According to TPSS, Ta2Nb2CN3 (P3m1) (remark: doubtful: it includes the strain energy of another functional's geometry) has a mixing energy relative to TaNbN2 and TaNbC2 in the P-6m2 structure of -23.90 meV per atom.
At the DFT-PBE level, the NiAl (001) surface (P213) (9.3-Å-thick slab) shows an E_vac − E_F of 4.36 eV. In experiments on NiAl (Pm-3m), the work function is 4.8 eV (single crystal, (110) face).
According to DFT-PBE, the (100) surface of SiGeO4 (P21) (8.8 Å film) has a computed min. direct gap of 1.379 eV.
According to DFT-PBEsol, WMoB2 (I-4m2) has an elastic constant C33 of 591.0 GPa and an elastic constant C44 of 233.3 GPa.
According to DFT-PBEsol, the Ge_As defect in Al2PAs (R3m) (-1.2% (0001) biaxial strain ({111} of the parent cubic lattice), 25% Ge-doped) has a unit-cell edge length a of 3.894 Å, a lattice constant c of 19.69 Å, an average distance from the impurity site to the 4 nearest atoms of 2.438 Å and a lattice volume change on a per-atom basis of 1.349 %.
At the DFT (LDA) level, a neutral In interstitial in InAs (P3m1) (36-atom cell, As-rich) (remark: doubtful: it includes the strain energy of another functional's geometry) shows a defect formation energy of 1.79 eV.
According to DFT-PBEsol, the B_Se defect in NiSe2 (Pa-3) (1 out of 16) has a substitutional energy of 2.21 eV.
At the SevenNet-l3i5 (machine-learned potential) level, GaAlSb2 (R3m) shows a volume per atom of 30.0 Å³ per atom.
At the r²SCAN+D3(BJ) level, a nanosheet of BiSbSeTe2 (Pm) (1L) shows a cleavage energy of 0.32 J m-2.
According to HSE06@PBE, a sheet of HfSSe (P21/m) (1 layer) has a computed band gap of 1.71 eV.
At the DFT-PBE level, a (10-10)-oriented surface of sudburyite (PdSb) (P63/mmc) (3.6-Å-thick slab) (remark: doubtful) shows a near-Fermi-level density of states (DOS, window half-width ≈ 0.2 eV) of 0.783 states/eV per atom.
At the DFT-PBE level, the P_S defect in Cd2SSe (P3m1) (1 out of 9) shows a computed largest energy gap near the Fermi level of 0.653 eV and a computed E_LUMO − E_HOMO of 0.000 eV.
At the DFT-PBE level, InAlSb2 (Pmm2) shows a unit-cell edge length a of 5.504 Å, a b of 5.806 Å and a lattice constant c of 3.256 Å.
According to DFT-PBEsol, Sc2GaAlN4 (P4/mmm) (remark: doubtful) has a total (electronic + ionic) dielectric constant of 87.9.
According to DFT (LDA), K6SO5 (P31m) has an electron band mass of 0.68 m0.
According to DFT-PBE, the HfTiN2 (110) surface (P4/mmm) (4.4-Å-thick slab) has an E_vac − E_F of 2.63 eV.